Computed values

crystal	space group	system	measured	functional	remark	result
PtNi3Si4	Pm	-	-	rVV10	-	mean atomic volume 13 A^3/atom
TiAs	Fm-3m	-	-	WC	-	density of states N(E) averaged over approximately EF ± 0.2 eV 0.745 states/eV per atom; average electron speed at the Fermi level 4.508 10⁵ m/s
ordered W₀.₅Mo₀.₅S₂	-	two-dimensional crystal	-	LDA	-	calculated minimum direct band gap 1.862 eV
cubic diamond (C)	-	+4.5% strain along the [001] axis, no transverse cell relaxation	-	Tersoff (force field)	-	strain energy per atom 36.61 meV atom⁻¹; uniaxial stress (tension positive) 44.81 GPa
Y₆ScGaN₈	C2/m	+3% strain along the [010] axis, no transverse cell relaxation	-	PBEsol	-	mean nearest-neighbor separation 2.371 Å; shortest N–neighbor distance in the first coordination shell 2.308 Å; largest N–ligand distance in the first coordination shell 2.444 Å
CuBiSCl2	Cmcm	-	volume 21.81 Å³/atom (diffraction)	SevenNet-l3i5+D3(BJ) (machine-learned potential)	-	mean atomic volume 21 A^3/atom
PbGa₂H₂	P3̄m1	-	-	WC	-	density of states N(E) averaged over approximately EF ± 0.2 eV 0.175 states/eV per atom
Mn₃NCl₃	Pm3̄m	-	-	PET-OMat-S (machine-learned potential)	without LO-TO splitting	highest-frequency Γ mode without LO–TO splitting 264 cm^-1
PbSn	F4̄3m	-	-	PBEsol	-	mean atomic volume 38 A^3/atom
Au3CdSn	P3m1	-	-	LDA	-	density of states N(E) averaged over approximately EF ± 0.2 eV 0.261 states/eV per atom
Zr₂Nb₄C₃	P3̄m1	-	-	PBE	-	heat of formation -0.6 eV per atom
Hg6S2Se3Te	P3m1	-	-	PBE0+D3(BJ)	-	calculated bandgap energy 0.0 eV
Ba₂TiNbO₆	P4/mmm	pressurized to 2.5 GPa	-	MACE-MPA-0 (machine-learned potential)	without LO-TO splitting	highest-frequency Γ mode without LO–TO splitting 484 cm^-1
MgZn₅O₆	R3	+1% (0001) biaxial strain	-	PBE	-	electron effective mass m* 0.19 m_e
Ba2HfO4	I4/mmm	-	-	PBE	-	heat of formation -3.1 eV per atom
GaInAsSb	R3m	-	-	PBEsol	-	mean atomic volume 28 A^3/atom
H₄NF	P6₃mc	+1% (0001) biaxial strain	unstrained H4NF (wurtzite (B4), P63mc): a = 4.441, c = 7.173 Å, density 1.0092 g/cm³	LDA	-	a 4.385 Å; c 6.941 Å; crystal density 1.064 g/cm^3; mean nearest-neighbor separation 1.147 Å; shortest H–neighbor distance in the first coordination shell 1.059 Å; largest H–ligand distance in the first coordination shell 1.060 Å
SnSi₂C₃	I4̄m2	+1.2% (001) biaxial strain	-	HSE06@PBE	-	calculated bandgap energy 2.1 eV
MoRe₆Co	P6̄m2	-	-	WC	-	calculated bandgap energy 0.0 eV
A15 Nb₃Sb	-	-2.4% (001) biaxial strain	-	LDA	doubtful	density of states N(E) averaged over approximately EF ± 0.2 eV 0.459 states/eV per atom
PtCoO2	R-3m	-	-	PBEsol	-	in-plane ρλ product 13.21 10⁻¹⁶ Ω m²
GaBP₂	R3m	-	-	PET-OMat-S (machine-learned potential)	-	elastic stiffness coefficient c44 67.15 GPa; Poisson's ratio νH in the Hill approximation 0.219; Vickers hardness HV from an empirical formula 10.88 GPa; isotropic aggregate VP 7.370 km s⁻¹; aggregate shear-wave velocity VS 4.422 km s⁻¹; Debye temperature derived from elastic moduli 577.3 K
TiIrO₄	Cmmm	[001] axis strained uniaxially by +0.5%	-	MACE-MPA-0 (machine-learned potential)	-	strain energy per atom 0.212 meV atom⁻¹; uniaxial stress (tension positive) 1.188 GPa
InGa2Al3N6	Cm	-	-	HSE06@PBE	-	calculated bandgap energy 3.2 eV